Calculated properties

DFT (PBEsol) gives Mo4CoPtNi2 (P4/mmm) a volume of 13.3 Å³ per atom. DFT (PBE) predicts that hexagonal AlCu (No. 187) (uniaxially strained by +1% along [1-100]) has a volume of 13.8 Å³ per atom. Measurements on unstrained AlCu (C2/m) find a volume of 14.03 Å³/atom (diffraction). PET-MAD-S 1.6 (machine-learned potential) gives Al2Ga2P3As (Pm) (at 0.5 GPa) a volume of 20.9 Å³ per atom. DFT (PBEsol) gives cubic germanium(IV) nitride (Ge3N4) (No. 220) a volume of 11.3 Å³ per atom. PBE+D3(BJ) gives trigonal WNb3Se7Te (No. 156) ((0001) in-plane biaxial strain of -1.5%) a volume of 20.9 Å³ per atom. rigid-ion Morse (force field) gives tetragonal BaSrTiSnO6 (No. 82) (remark: doubtful) a volume of 13.1 Å³ per atom. PET-OMAD-S (machine-learned potential) gives hexagonal caesium cadmium bromide (uniaxially strained by +0.5% along [0001]) a volume of 33.8 Å³ per atom. Experimentally, unstrained CsCdBr3 (P63mc) has a volume of 34.87 Å³/atom (293 K, diffraction). r2SCAN meta-GGA predicts that SnGe (P63mc) (at 0.5 GPa) has a volume of 28.5 Å³ per atom. DFT (PBE) gives orthorhombic Sc3Fe2Si3 (No. 63) a volume of 15.8 Å³ per atom. MACE-MPA-0 (machine-learned potential) gives GaAl2BP4 (Pm) (+2% biaxial strain in the (001) plane) a volume of 18.8 Å³ per atom. PET-MAD-S 1.6+D3(BJ) (machine-learned potential) gives rhombohedral ordered InP0.4Sb0.6 (No. 160) a volume of 30.6 Å³ per atom. EAM (force field) predicts that tetragonal Cu15Al4 (No. 123) has a volume of 12.4 Å³ per atom. DFT (PBE) gives CuPt-ordered In0.5Ga0.5As (No. 160) ((0001) in-plane biaxial strain of +3%) a volume of 28.2 Å³ per atom. DFT (PBEsol) gives orthorhombic ordered Sr0.5Ca1.5ZnAs2 (No. 38) a volume of 28.2 Å³ per atom. DFT-LDA gives trigonal SnZnO2 (No. 156) a volume of 14.8 Å³ per atom. PBE+U predicts that orthorhombic lithium tetrafluoronickelate(II) (Li2NiF4) (No. 74) has a volume of 10.5 Å³ per atom.